Simulation summary

ordered Hf0.25Zr0.75O2 (No. 38), (001) plane strained biaxially by -2% by PBEsol => atomic volume 10.7 Å³/atom
Ru2Co4NiPt (No. 10), (010) plane strained biaxially by -3% by PBE => atomic volume 12.0 Å³/atom
Cu2InAlS4 (I-4) by SevenNet-l3i5 (machine-learned potential) => atomic volume 20.1 Å³/atom
TiCo (No. 187) by MEAM (force field) => atomic volume 13.2 Å³/atom
B2 CoFe (Pm-3m) by SevenNet-0 (machine-learned potential) => atomic volume 11.5 Å³/atom [expt.: volume = 11.66 Å³/atom (diffraction)]
tin dioxide (No. 152) by PET-OMAD-S (machine-learned potential) => atomic volume 16.5 Å³/atom [expt.: SnO2 (P42/mnm): volume = 11.92 Å³/atom (diffraction)]
Al3NbC4 (No. 65) by PET-OMat-S (machine-learned potential) => atomic volume 10.2 Å³/atom
LaScSe3 (No. 156) by PBE => atomic volume 27.2 Å³/atom
GeNiSi (No. 216) by RPBE => atomic volume 15.0 Å³/atom
ordered Zr0.5Ti0.5I4 (No. 5) by MACE-MPA-0+D3(BJ) (machine-learned potential) => atomic volume 38.5 Å³/atom
ordered Sn0.125Ge0.875 (No. 8) by TPSS => atomic volume 25.2 Å³/atom
Ba2CuS3 (P-6), at 3 GPa by CHGNet 0.3.0 (machine-learned potential) => atomic volume 32.5 Å³/atom
ordered W0.5Mo0.5S0.75Se1.25 (No. 6) by PBE+D3(BJ) => atomic volume 18.9 Å³/atom
Si2VMo2N5 (No. 160), uniaxially strained by +0.75% along [0001] by PBEsol => atomic volume 8.8 Å³/atom
In2Al4NAs5 (No. 156) by PET-MAD-S 1.6 (machine-learned potential) => atomic volume 22.4 Å³/atom
Gd5Ru3Al2 (No. 199) by PBE+U => atomic volume 23.0 Å³/atom